Crystal  Space group  Case  experiment  Functional  Result
BiSbSeTe2  P1, no. 1  -  -  DFT-PBEsol  lattice parameter a 4.243 Å; b lattice parameter 7.342 Å; lattice parameter c 10.20 Å
Sn2In3Ag3  P3m1, no. 156  -  -  DFT (LDA)  lattice parameter a 3.206 Å; lattice parameter c 19.28 Å
PtHfSi  Pnma, no. 62  -  a = 6.55, b = 3.881, c = 7.505 Å (quoted from experiment, on the paper's own axes)  DFT-PBE  lattice parameter a 6.594 Å; b lattice parameter 3.903 Å; lattice parameter c 7.569 Å
hexagonal rhenium diboride  -  point defect C_B, 1/16 substitution  -  DFT-r2SCAN  lattice parameter a 2.900 Å; lattice parameter c 7.461 Å; doped-site bond distance d_avg, averaged over the 3 nearest neighbours 1.786 Å; change in cell volume per atom -0.580 %
CoRh  P-6m2, no. 187  point defect Fe_Co, 1/18 substitution  -  DFT-PBEsol  lattice parameter a 2.620 Å; lattice parameter c 4.139 Å; doped-site bond distance d_avg, averaged over the 12 nearest neighbours 2.603 Å; change in cell volume per atom 0.196 %
NiPdSi2  P21, no. 4  -  -  DFT-PBEsol  lattice parameter a 4.482 Å; b lattice parameter 4.862 Å; lattice parameter c 4.640 Å; mass density 7.275 g/cc; average nearest-neighbor distance 2.402 Å; conventional unit-cell parameter β 92.38 °
ordered SrHf0.5Ti0.5O3  I4/m, no. 87  -  -  DFT (LDA)  lattice parameter a 5.547 Å; lattice parameter c 7.986 Å; mass density 6.725 g/cc; average nearest-neighbor distance 2.078 Å; mean interatomic distance between strontium and its 12 nearest neighbouring atoms 2.798 Å
In2GaAlSb4  P3m1  Hg substituting for In (site 2 of 2), 1 in 8  -  DFT-PBE  lattice parameter a 4.516 Å; lattice parameter c 15.01 Å; doped-site bond distance d_avg, averaged over the 4 nearest neighbours 2.802 Å; change in cell volume per atom -0.439 %
ordered Cd0.5Zn0.5  Pm-3m, no. 221  -  -  DFT-PBEsol  lattice parameter a 3.298 Å; mass density 8.234 g/cc; average nearest-neighbor distance 2.856 Å; mean interatomic distance between cadmium and its 8 nearest neighbouring atoms 2.856 Å
hafnium oxide  Pbca, no. 61  -  a = 5.06, b = 10.017, c = 5.228 Å (diffraction, on the paper's own axes)  DFT-PBE  lattice parameter a 5.553 Å; b lattice parameter 9.875 Å; lattice parameter c 5.773 Å
Nb5Se4  I4/m, no. 87  -  a = 9.868, c = 3.447 Å (Ti5Te4 type, single crystal, single-crystal X-ray diffraction)  DFT-PBEsol  lattice parameter a 9.856 Å; lattice parameter c 3.398 Å
MoW2S5Se  -  freestanding sheet  -  DFT-r2SCAN  lattice parameter a 3.205 Å; b lattice parameter 16.64 Å; separation of the outermost nuclei along the surface normal 3.289 Å